First-principles data

When Si (Fd-3m) at ambient pressure is measured, the volume is 20.02 Å³/atom (298 K, diffraction). At the LDA level, Si (Pm3̄m) (at p = 10 GPa) shows a mean atomic volume of 14.6 Å^3/atom.

At the PBE+D3(BJ) level, GaSbS₃ (C2/m) (remark: doubtful) shows an electron band mass of 1.11 mₑ.

At the PBE+D3(BJ) level, Mo₂WTaSe₈ (Pmm2) (+2% isotropic strain within the (010) plane) shows a unit cell dimension a of 3.384 Å, a unit-cell edge length b of 12.54 Å, a unit cell dimension c of 5.869 Å, a crystallographic density D_x of 7.926 g/cm³, an average nearest-neighbour interatomic distance of 2.554 Å and a distance from tantalum to the closest atom in its first coordination shell of 2.578 Å.

In experiments on unstrained CdSnO3 (Pnma), the band gap is 3.0 eV (powder). According to LDA, CdSnO3 (C2/m) (-1% biaxial strain in the (001) plane) has a calculated lowest direct bandgap of 0.579 eV.

At the PBEsol level, As₂O₅ (Fdd2) (same cell size and shape as P₂O₅) shows a calculated VBM–CBM gap of 2.03 eV.

At the PBE level, ZrHfSe₄ (Pc) (-2% isotropic strain within the (010) plane) shows a calculated lowest direct bandgap of 0.788 eV.

According to PBE, Mg2AlVO6 (Cc) (remark: doubtful) has an electron band mass of 7.78 mₑ.

At the SevenNet-l3i5 (machine-learned potential) level, LiInO (P4/mmm) shows a mean atomic volume of 13.5 Å^3/atom.